Computed values

When NiMo2O7 in Pc is calculated with r²SCAN+U+rVV10, the volume is 11.3 Å³/atom. We ran HSE06+D3 on C1 Ga1 N3 Zn1 in P-42₁m and found that its volume is 12.1 Å³/atom. Experiment gives Sr3(BO3)2 (R-3c) a volume of 13.48 Å³/atom (diffraction). We ran r²SCAN+rVV10 on strontium orthoborate in R-3c and found that its volume is 13.2 Å³/atom. We ran r²SCAN on Ba1 O5 Zn4 in Pca2₁ and found that its volume is 13.7 Å³/atom. When Ba2 F7 Mn1 in Cc is calculated with r²SCAN+U, the volume is 15.5 Å³/atom. We ran r²SCAN+U on Cr1 O6 Sc2 Zn1 in Pmc2₁ and found that its volume is 11.0 Å³/atom. We ran r²SCAN on B6 Pt1 Zr4 in P-6m2 and found that its volume is 11.8 Å³/atom. When As2 In2 Te1 Zn1 in Imm2 is calculated with r²SCAN, the volume is 28.5 Å³/atom. We ran r²SCAN on Al5 Au1 Si4 in Amm2 and found that its volume is 18.6 Å³/atom. We ran r²SCAN on Mg3 Mn1 N4 Sc1 in P2/c and found that its volume is 11.9 Å³/atom. We ran r²SCAN on As1 B2 P1 in I-42d and found that its volume is 12.6 Å³/atom. We ran r²SCAN on Al1 Ga3 O3 in P-3 and found that its volume is 13.2 Å³/atom.